MoNCl3 (P-1): calculated and measured properties

### Volume
| source | value | notes |
|---|---|---|
| r2SCAN+D4 | 24.98 Å³/atom | calculated |
| r2SCAN | 26.31 Å³/atom | calculated |
| rVV10 | 24.64 Å³/atom | calculated |
| r2SCAN+rVV10 | 24.48 Å³/atom | calculated |
| expt. | 24.49 Å³/atom | diffraction |

### Density
| source | value | notes |
|---|---|---|
| r2SCAN+D4 | 2.88 g/cm³ | calculated |
| r2SCAN+rVV10 | 2.93 g/cm³ | calculated |
| r2SCAN | 2.73 g/cm³ | calculated |
| expt. | 2.93 g/cm³ | X-ray density |